crystal & symmetry & system & experimental value & method & remark & result \\
\hline
Y4Au3Li & P4/mmm & +2.4% biaxial strain in the (001) plane, other dimensions held & - & vdW-DF-C09 & - & calculated bandgap energy 0.00 eV \\
tetragonal BaMgPt₂In & I4̄m2, #119 & - & - & TM & - & electronic density of states near the Fermi level (within about 0.2 eV) 0.478 states/eV per atom \\
cubic Mg₂Si & - & +3% biaxial strain in the (110) plane & unstrained Mg2Si (cubic, Fm-3m): density = 1.94 g/cm³ (298 K) & HSE & - & D_calc 1.908 g/cc; ⟨dNN⟩ 2.756 Å; shortest Si nearest-neighbour distance 2.756 Å; d_max from Si to its first coordination shell 2.822 Å; lattice strain perpendicular to the (110) planes -1.146 % \\
yavapaiite-type BaGeP₂O₈ & C2/m, #12 & - & - & HSE & - & cell parameter a 8.055 Å; b 5.079 Å; cell length c 7.755 Å; D_calc 4.199 g/cc; ⟨dNN⟩ 1.658 Å; β (conventional cell) 94.42 deg \\
Ti4InGeN2 & P-6m2 & - & - & GGA-PBEsol & - & bulk modulus B 166 GPa \\
Al3N2As & I-4m2 & on the lattice of Al3N2P & - & GGA-PBEsol & - & lowest zone-center optical phonon frequency (negative if imaginary) 127.2 cm⁻¹ \\
tetragonal HfZrZnIn & P4mm, #99 & on the lattice of HfTiZnIn & - & HSE & - & calculated bandgap energy 0.00 eV \\
monoclinic AgTaO₃ & C2/m, #12 & - & AgTaO3 (perovskite type): density = 9.244 g/cm³ (X-ray cell volume) & r²SCAN & - & cell parameter a 9.524 Å; b 8.348 Å; cell length c 7.215 Å; D_calc 7.820 g/cc; ⟨dNN⟩ 1.960 Å; β (conventional cell) 94.07 deg \\
tetragonal ordered InP₀.₂As₀.₈ & I4̄m2, #119 & +1.2% biaxial strain in the (001) plane & - & SevenNet-l3i5+D3(BJ) (machine-learned potential) & - & lowest zone-center optical phonon frequency (negative if imaginary) 41.51 cm⁻¹ \\
tetragonal CdSiP₂ & I4̄2d, #122 & - & - & GGA-PBEsol & - & volume per atom 20.9 Å³ per atom \\
monoclinic HfTe₃ & P2₁/m, #11 & - & - & r2SCAN+D3(BJ) & - & volume per atom 29.0 Å³ per atom \\
rhombohedral Sb₂B₃P₄As & R3m, #160 & - & - & r2SCAN+D3(BJ) & - & volume per atom 17.7 Å³ per atom \\
AlGa2AsO7 & Cm & on the lattice of AlGa2PO7 & - & GGA-PBEsol & - & lowest zone-center optical phonon frequency (negative if imaginary) -30.54 cm⁻¹; mean high-frequency relative permittivity 3.557; mean long-wavelength refractive index 1.886 \\
tetragonal TaP & I4₁md, #109 & +0.8% biaxial strain in the (001) plane & unstrained TaP (NbAs type, I41md): density = 10.9 g/cm³; unstrained TaP (body-centred tetragonal, non-centrosymmetric, I41md): a = 3.32, c = 11.34 Å (single crystal, 300 K, x-ray diffraction) & r²SCAN & - & cell parameter a 3.349 Å; cell length c 11.32 Å; D_calc 11.09 g/cc; ⟨dNN⟩ 2.528 Å; shortest P nearest-neighbour distance 2.528 Å; d_max from P to its first coordination shell 2.547 Å \\
VFeSb & P63/mmc & - & - & r²SCAN & doubtful: the cells may be in different spin or electronic states, so their differences needn't come from the stated change & electronic density of states near the Fermi level (within about 0.2 eV) 1.205 states/eV per atom; degree of spin polarisation around EF 9.93 %; largest on-site spin moment 2.101 Bohr magnetons \\
cubic ScZr₃C & Pm3̄m, #221 & - & - & HSE & - & ν_VRH 0.275; polycrystalline longitudinal sound velocity 6.195 km s⁻¹; polycrystalline transverse sound velocity 3.450 km s⁻¹; Debye temperature (elastic) 422.6 K \\
columbite TiO₂ & - & - & TiO2 (anatase, I41/amd): refractive index = 2.55 (visible); TiO2 (rutile, P42/mnm): electronic permittivity = 7.37 (weighted mean over directions) & GGA-PBEsol & - & lowest zone-center optical phonon frequency (negative if imaginary) 145.1 cm⁻¹; mean high-frequency relative permittivity 7.439; mean long-wavelength refractive index 2.727 \\
hexagonal BaPtCu & P6̄m2, #187 & on the lattice of BaPtZn & - & GGA-PBEsol & - & basal-plane resistivity scaling figure of merit (ρ0λ) 15.10 10⁻¹⁶ Ω m²; ρ0 × λ (∥ c) 53.43 10⁻¹⁶ Ω m² \\
MgSe & Cmc21 & - & MgSe (phase not stated): refractive index = 2.44 (at 589 nm); MgSe (rock-salt, Fm-3m): electronic permittivity = 5.95 & GGA-PBEsol & - & mean high-frequency relative permittivity 4.754; mean long-wavelength refractive index 2.180 \\
tetragonal Ti₂CuGe & P4/mmm, #123 & -0.5% biaxial strain in the (001) plane & - & PET-OMat-S (machine-learned potential) & - & ΔE vs. the undeformed cell 0.261 meV/atom; average of the two in-plane principal stresses (tension taken as positive) -0.570 GPa \\
laitakarite (Bi₄Se₃) & R3̄m, #166 & +3% biaxial strain in the (0001) plane, other dimensions held & - & GFN1-xTB (tight binding) & - & ΔE vs. the undeformed cell 24.29 meV/atom; average of the two in-plane principal stresses (tension taken as positive) 4.316 GPa \\
rhombohedral LiLaTe₂ & R3̄m, #166 & - & - & PBEsol+D3 & - & calculated bandgap energy 0.71 eV \\
rhombohedral Au₂SnBr₆ & R3̄, #148 & at 4 GPa & - & DD-RSH-CAM & - & calculated bandgap energy 2.05 eV \\
orthorhombic ordered Zr₀.₅Ti₀.₂₅Hf₀.₂₅O₂ & Imm2, #44 & - & - & revTPSS & doubtful: it includes the strain energy of another functional's geometry & E_form -3.31 eV per atom \\